First-principles data

MACE-MPA-0 (machine-learned potential) run on Pb3Ge2 [R-3m] (remark: doubtful: it includes the strain energy of another functional's geometry) finished: E_f = 0.22 eV per atom
GGA-PBEsol run on B2 CoFe [Pm-3m] (remark: doubtful) finished: average vF = 3.701 10⁵ m/s
GGA-PBE run on tetragonal NiO [P4_2/mmc], -1% axial strain in the [100] direction finished: mean atomic volume = 10.0 Å³ per atom [measured: unstrained NiO (Fm-3m): volume 9.11 Å³/atom (diffraction)]
GGA-PBE run on TiVSi2 [R-3m], on the lattice of TiTaSi2 finished: electronic DOS in a window of about ±0.2 eV centered on the Fermi energy = 0.773 states/eV per atom, average vF = 2.543 10⁵ m/s
PBE+U run on orthorhombic CsScMnF6 [Imma] finished: maximum local spin moment = 4.670 μB
GW (G0W0 from PBE) run on rhombohedral perovskite KNbO3 finished: computed band-gap energy = 3.83 eV
PET-OMat-S (machine-learned potential) run on L12 Ni3Au finished: mean atomic volume = 12.6 Å³ per atom
GGA-PBEsol run on MgHgS2 [R3m] (remark: doubtful) finished: static dielectric constant κ = 12.3
PET-MAD-S 1.6 (machine-learned potential) run on V5CN4 [R-3m], at 3 GPa finished: mean atomic volume = 8.6 Å³ per atom
GGA-PBE run on HgZnSTe [Pmm2], -0.8% biaxial strain in the (001) plane finished: strain energy = 0.648 meV atom⁻¹, mean in-plane stress (negative in compression) = -0.428 GPa
GGA-PBE run on tetragonal NaMnBi [P4/nmm], (110) plane strained biaxially by +0.75% finished: CBM effective mass = 1.23 mₑ
PBE+D3(BJ) run on Li2Al2SiGe3O12 [P1], +1.6% uniaxial strain along [100] finished: computed min. direct gap = 3.691 eV
GW (G0W0 from PBE) run on monoclinic AgGaSeTe [Cc] finished: computed band-gap energy = 0.88 eV
PET-OMat-S (machine-learned potential) run on orthorhombic Hg3SSeTe [Imm2] finished: E_f = 0.01 eV per atom
GGA-PBEsol run on trigonal ordered Ga0.5Al0.5N [P3m1], (0001) plane strained biaxially by +1.5% finished: lowest Γ-point phonon frequency excluding acoustic modes (imaginary reported as negative) = 86.24 cm-1, one-third of the trace of the high-frequency dielectric tensor = 5.250, long-wavelength index of refraction (isotropic average) = 2.291, birefringence Δn (ne − no) = 0.022 [measured: Ga0.5Al0.5N (alloy, P63mc): electronic permittivity 4.4 (film, in the basal plane, infrared ellipsometry)]
GGA-PBEsol run on Fe6PdNi [P4/mmm], -4.5% biaxial strain in the (001) plane, other dimensions held (remark: doubtful) finished: electronic DOS in a window of about ±0.2 eV centered on the Fermi energy = 1.116 states/eV per atom, spin polarization near EF = -33.04 %, strain energy = 68.81 meV atom⁻¹
PBE+U run on orthorhombic Mg3B2VO8 [Pmc2_1] finished: maximum local spin moment = 1.050 μB
PBE+U run on Li2Gd2SiGe [Pmmn] finished: E_f = -0.56 eV per atom
GFN1-xTB (tight binding) run on hexagonal BP [P-6m2] finished: electronic DOS in a window of about ±0.2 eV centered on the Fermi energy = 0.415 states/eV per atom, average vF = 10.27 10⁵ m/s, energy difference ΔE with respect to the zincblende phase = 1160 meV atom⁻¹
GGA-PBEsol run on ScAlO3 [I4/mcm] finished: crystallographic density Dx = 4.267 g/cc, mean NN distance = 1.909 Å, lattice constant a = 5.105 Å, c-axis lattice parameter = 7.164 Å, mean distance d_avg of the 4 nearest atoms from the Sc site = 2.182 Å [measured: ScAlO3 (perovskite, Pnma): density 4.28 g/cm³]
r²SCAN run on tetragonal Nb3RuCN2 [I4mm], pressurized to 4 GPa finished: mean atomic volume = 11.6 Å³ per atom
PET-OMat-S (machine-learned potential) run on trigonal MgZn2SSe2 [P-3m1] finished: mean atomic volume = 19.0 Å³ per atom
MACE-MPA-0 (machine-learned potential) run on β-tridymite SiO2 [P6_3/mmc], -3% axial strain in the [1-100] direction finished: strain energy = 7.285 meV atom⁻¹, uniaxial stress (tension positive) = -4.417 GPa
revPBE run on cubic Cu3Au [Pm-3m], cell parameters taken from Ag3Au (remark: doubtful) finished: average vF = 8.159 10⁵ m/s
MACE-MPA-0 (machine-learned potential) run on cubic perovskite YAlO3 finished: E_f = -3.34 eV per atom [measured: YAlO3 (perovskite, Pnma): formation enthalpy -1813.4 kJ/mol (298 K)]
GW (G0W0 from PBE) run on hexagonal NaNbSe2 [P6_3/mmc] finished: computed min. direct gap = 1.523 eV
LDA run on rhombohedral MoSeTe [R3m] finished: lowest Γ-point phonon frequency excluding acoustic modes (imaginary reported as negative) = 141.0 cm-1
r²SCAN run on tetragonal RbCuO [I4/mmm], I-4m2 before relaxation finished: crystallographic density Dx = 4.175 g/cc, mean NN distance = 2.168 Å, lattice constant a = 9.495 Å, c-axis lattice parameter = 5.823 Å, closest interatomic contact involving copper = 1.827 Å [measured: a = 9.541, c = 5.812 Å (diffraction)]
GGA-PBE run on trigonal LaYAl2O6 [P-3m1], cell parameters taken from LaScAl2O6 finished: CBM effective mass = 0.41 mₑ
GGA-PBEsol run on orthorhombic ordered W0.5Mo0.5N [Amm2] finished: mean atomic volume = 10.1 Å³ per atom
GGA-PBEsol run on Pd finished: mean atomic volume = 14.5 Å³ per atom [measured: volume 14.75 Å³/atom (diffraction)]
GGA-PBE run on rhombohedral TiNb4C2N3 [R-3m] finished: lattice constant a = 3.119 Å, c-axis lattice parameter = 38.39 Å, crystallographic density Dx = 7.480 g/cc, mean NN distance = 2.199 Å, shortest N–neighbor distance in the first coordination shell = 2.205 Å, maximum distance from N to its first-shell neighbors = 2.246 Å